{"compound": "rhombohedral CoMn₆BaO₁₂", "space_group": "R3̄, No. 148", "method": "PBE+U", "mean atomic volume [Å³/atom]": 10.8}
{"compound": "cubic Ru₂NbTi", "space_group": "Fm3̄m, No. 225", "method": "PET-OMAD-S (machine-learned potential)", "mean atomic volume [Å³/atom]": 14.8}
{"compound": "orthorhombic Ga₆InAlSb₆As₂", "space_group": "Imm2, No. 44", "system": "-0.8% uniaxial strain along [010]", "method": "r²SCAN", "mean atomic volume [Å³/atom]": 28.1}
{"compound": "Cd3HgTe4", "space_group": "Cm", "method": "Stillinger-Weber (force field)", "mean atomic volume [Å³/atom]": 33.9}
{"compound": "Co2Ni2As3P", "space_group": "Pmm2", "system": "at 15 GPa", "method": "GGA-PBEsol", "mean atomic volume [Å³/atom]": 12.2}
{"compound": "rhombohedral Bi₂GaIn", "space_group": "R3m, No. 160", "system": "+0.8% biaxial strain in the (0001) plane", "method": "PET-MAD-S 1.6 (machine-learned potential)", "mean atomic volume [Å³/atom]": 35.7}
{"compound": "rhombohedral AlAuAsI", "space_group": "R3m, No. 160", "method": "PBEsol+D3(BJ)", "mean atomic volume [Å³/atom]": 26.2}
{"compound": "L12 Ni₃Si", "system": "at 5 GPa", "method": "GGA-PBEsol", "mean atomic volume [Å³/atom]": 10.2}
{"compound": "rhombohedral Sc₄YN₅", "space_group": "R3̄m, No. 166", "system": "+0.5% uniaxial strain along [0001]", "method": "GGA-PBEsol", "mean atomic volume [Å³/atom]": 11.8}
{"compound": "trigonal PdNi₂Co₃", "space_group": "P3̄m1, No. 164", "method": "rev-vdW-DF2", "mean atomic volume [Å³/atom]": 11.5}
{"compound": "tetragonal HfFe₂BaO₆", "space_group": "P4/mmm, No. 123", "method": "GGA-PBEsol", "mean atomic volume [Å³/atom]": 10.6}
{"compound": "trigonal HfGeSi₂O₈", "space_group": "P3m1, No. 156", "method": "r²SCAN", "mean atomic volume [Å³/atom]": 20.7}
{"compound": "hexagonal NiMg₂", "system": "-0.5% biaxial strain in the (11-20) plane", "lab value": "unstrained NiMg2 (P6222): volume = 17.25 Å³/atom (diffraction)", "method": "MACE-MPA-0 (machine-learned potential)", "mean atomic volume [Å³/atom]": 17.2}
{"compound": "tetragonal BiCuTe₂", "space_group": "P4̄m2, No. 115", "method": "SevenNet-0 (machine-learned potential)", "mean atomic volume [Å³/atom]": 34.4}
{"compound": "beta-Sn3N4", "space_group": "P63/m", "method": "GGA-PBE", "mean atomic volume [Å³/atom]": 17.2}
{"compound": "fluorite-type CoSi₂", "space_group": "Fm3̄m, No. 225", "system": "at 3 GPa", "lab value": "CoSi2 (Fm-3m) at ambient pressure: volume = 12.87 Å³/atom (diffraction)", "method": "r²SCAN", "mean atomic volume [Å³/atom]": 12.3}
{"compound": "orthorhombic WMnC₂", "space_group": "Amm2, No. 38", "method": "GGA-PBEsol", "mean atomic volume [Å³/atom]": 9.0}
{"compound": "orthorhombic GeSi₄C₄Sn", "space_group": "Imm2, No. 44", "method": "MACE-MPA-0 (machine-learned potential)", "mean atomic volume [Å³/atom]": 13.1}
{"compound": "NbP", "space_group": "I41md", "system": "+1% biaxial strain in the (001) plane", "method": "PET-OMat-S (machine-learned potential)", "mean atomic volume [Å³/atom]": 16.3}
{"compound": "fluorite CdF2", "space_group": "Fm-3m", "system": "-3.6% biaxial strain in the (001) plane", "lab value": "unstrained CdF2 (Fm-3m): volume = 13.03 Å³/atom (diffraction)", "method": "PBEsol+D3(BJ)", "mean atomic volume [Å³/atom]": 12.2}
{"compound": "trigonal ZnCdMg₂O₄", "space_group": "P3m1, No. 156", "system": "P3m1 order with 10% unlike pairs", "method": "GGA-PBE", "mean atomic volume [Å³/atom]": 13.4}
{"compound": "Ga8As5Sb3", "space_group": "Cm", "system": "+1.5% uniaxial strain along [001]", "method": "PET-OMAD-S (machine-learned potential)", "mean atomic volume [Å³/atom]": 25.0}
{"compound": "SnSSe", "space_group": "P63mc", "method": "PBE+D3(BJ)", "mean atomic volume [Å³/atom]": 22.9}
{"compound": "cubic AlB₃N₄", "space_group": "P4̄3m, No. 215", "method": "GGA-PBEsol", "mean atomic volume [Å³/atom]": 7.0}
{"compound": "hexagonal WS₂", "space_group": "P6₃/mmc, No. 194", "system": "+1.2% biaxial strain in the (0001) plane", "lab value": "unstrained WS2 (P63/mmc): volume = 17.68 Å³/atom (diffraction)", "method": "DFT-LDA", "mean atomic volume [Å³/atom]": 17.4}
{"compound": "trigonal TaSbF", "space_group": "P3m1, No. 156", "method": "PBE+D3(BJ)", "mean atomic volume [Å³/atom]": 18.2}
{"compound": "orthorhombic In₂SeS", "space_group": "Pmn2₁, No. 31", "system": "at 6 GPa", "method": "GGA-PBE", "mean atomic volume [Å³/atom]": 22.5}
{"compound": "Nb", "lab value": "volume = 17.98 Å³/atom (diffraction)", "method": "r²SCAN", "mean atomic volume [Å³/atom]": 18.0}
{"compound": "hexagonal VTaN₂", "space_group": "P6̄m2, No. 187", "system": "at 6 GPa", "method": "r²SCAN", "mean atomic volume [Å³/atom]": 9.6}
{"compound": "tetragonal NaSb", "space_group": "P4/mmm, No. 123", "lab value": "NaSb (P21/c): volume = 29.80 Å³/atom (diffraction)", "method": "GGA-PBEsol", "mean atomic volume [Å³/atom]": 25.2}
{"compound": "trigonal ZnHgCd₂Se₄", "space_group": "P3m1, No. 156", "method": "Stillinger-Weber (force field)", "mean atomic volume [Å³/atom]": 26.4}
{"compound": "orthorhombic Ru₂P", "space_group": "Pnma, No. 62", "system": "+1% biaxial strain in the (001) plane", "lab value": "unstrained Ru2P (Pnma): volume = 13.09 Å³/atom (diffraction)", "method": "GGA-PBEsol", "mean atomic volume [Å³/atom]": 13.0}